hexagonal Al₂Ni₃U (P6/mmm) / r²SCAN / magnetization M: 0.00 Bohr magnetons per atom
Rb3LuF6 (P21/c) / HSE06 / calculated minimum direct band gap: 8.20 eV
hexagonal Mo₂N₃V (P6₃mc) / r²SCAN / E_form: -0.79 eV atom⁻¹
triclinic O₁₀Pr₆ (P1) / r²SCAN / ρ: 6.63 g/cm^3 / formation energy ΔEcp relative to the most competing phases: 55 meV/atom
LiAgFe2Te4 (Pm) / r²SCAN / ρ: 5.20 g/cm^3 / formation energy ΔEcp relative to the most competing phases: 48 meV/atom / cohesive energy (E_coh): 3.12 eV atom⁻¹
orthorhombic B₃O₃P (Amm2) / r²SCAN / calculated energy gap: 1.95 eV
tetragonal BeCrO₄ (I4̄) / PET-MAD, harmonic (on a structure that the potential relaxed and DFT didn't) / minimum optical mode frequency at Γ from a machine-learning force field (MLFF, imaginary modes negative): 124 cm-1 / MLIP highest zone-center phonon frequency without the non-analytical correction: 966 cm-1 / lowest phonon frequency at cell-doubling wavevectors from a machine-learning potential (negative if imaginary): 31 cm-1 / MLIP minimum phonon frequency ω_min (negative if imaginary, otherwise 0): 0 cm-1 / phonon ω_max (MLIP): 1054 cm-1 / MLIP-predicted mean phonon wavenumber: 478 cm-1
cubic F₃FeRb (Pm3̄m) / r²SCAN / magnetization M: 0.00 Bohr magnetons per atom [expt.: F3FeRb (phase not stated): saturation moment per atom = 0.103 μB (1.46 K, weak spontaneous moment)]
monoclinic Cs₃S₄Se₂U₃ (C2/m) / PBE / E_form: -1.31 eV atom⁻¹
hexagonal CuMnNaTe₂ (P6₃/mmc) / r²SCAN / maximum magnetic moment on an individual atom: 4.20 μ_B / saturation magnetic polarisation Js: 0.00 T / energy gain of the FM state over the most stable alternative spin configuration: -80 meV per magnetic atom
cubic perovskite BeF₃Rb / PBE / magnetization M: 0.00 Bohr magnetons per atom
monoclinic Br₉Tl₃W₂ (Cm) / r²SCAN+rVV10 / ρ: 6.84 g/cm^3 / formation energy ΔEcp relative to the most competing phases: 31 meV/atom / cohesive energy (E_coh): 3.37 eV atom⁻¹
tetragonal BaNiS₂ (P4/nmm) / PBE / E_form: -1.23 eV atom⁻¹
defect chalcopyrite CdAl2S4 (I-4) / r²SCAN / cell volume per atom: 22.8 Å3/atom [expt.: volume = 22.82 Å³/atom (diffraction)]
tetragonal EuF₆Si (P4₂/mcm) / r²SCAN+rVV10 (remark: the magnetic order is undecided) / magnetization M: 0.88 Bohr magnetons per atom
tetragonal F₄NaSc (I4₁/a) / HSE06 / calculated minimum direct band gap: 8.67 eV
hexagonal NdPtSb (P6₃mc) / r²SCAN / E_form: -1.27 eV atom⁻¹
rhombohedral Cl₃GeH₄N (R3m) / r²SCAN+D4 / ρ: 2.12 g/cm^3 / formation energy ΔEcp relative to the most competing phases: 15 meV/atom
monoclinic KSb (P2₁/c) / r²SCAN / E_form: -0.58 eV atom⁻¹ [expt.: formation enthalpy = -83 kJ/mol (298 K, thermochemical tables)]
CsAu2As (I41/amd) / r²SCAN / ρ: 6.31 g/cm^3 / cohesive energy (E_coh): 2.99 eV atom⁻¹
cubic Co₆LiN₂Sb (Fm3̄m) / r²SCAN / maximum magnetic moment on an individual atom: 1.26 μ_B / saturation magnetic polarisation Js: 0.83 T / abs(P(EF)): 29 % / energy gain of the FM state over the most stable alternative spin configuration: 100 meV per magnetic atom
hexagonal AuSnY (P6₃mc) / r²SCAN / magnetization M: 0.00 Bohr magnetons per atom
BaHg2ZnSe4 (I222) / r²SCAN+rVV10 / ρ: 6.83 g/cm^3 / formation energy ΔEcp relative to the most competing phases: 15 meV/atom / cohesive energy (E_coh): 2.96 eV atom⁻¹
trigonal F₆MgMoNa (P3̄1c) / r²SCAN+U / ρ: 3.87 g/cm^3 / formation energy ΔEcp relative to the most competing phases: 33 meV/atom
rhombohedral Be₃N₉Ta₂Ti₅ (R3m) / r²SCAN / magnetization M: 0.00 Bohr magnetons per atom
monoclinic BaFe₂Te₃ (Pm) / r²SCAN+rVV10 / magnetization M: 0.00 Bohr magnetons per atom
tetragonal Na₂O₄Sr (I4̄2d) / r²SCAN / cell volume per atom: 14.7 Å3/atom
Ba2NiSb2 (Ibam) / r²SCAN+rVV10 / magnetization M: 0.04 Bohr magnetons per atom
orthorhombic Bi₂CaK₂Mg (Pccm) / r²SCAN+rVV10 / magnetization M: 0.00 Bohr magnetons per atom
tetragonal As₂CoLa (P4/nmm), without spin polarization / r²SCAN / rigidity modulus: 42 GPa / modulus of elasticity in tension: 111 GPa
monoclinic BeS₂Zn (Cm), start: r²SCAN / G0W0@r²SCAN / smallest direct energy gap from single-shot GW with r²SCAN orbitals and eigenvalues: 5.17 eV / difference between the direct and fundamental band gaps (G0W0 from r2SCAN): 0.06 eV
rhombohedral ScSe₂Tl (R3̄m) / HSE06 / calculated energy gap: 1.02 eV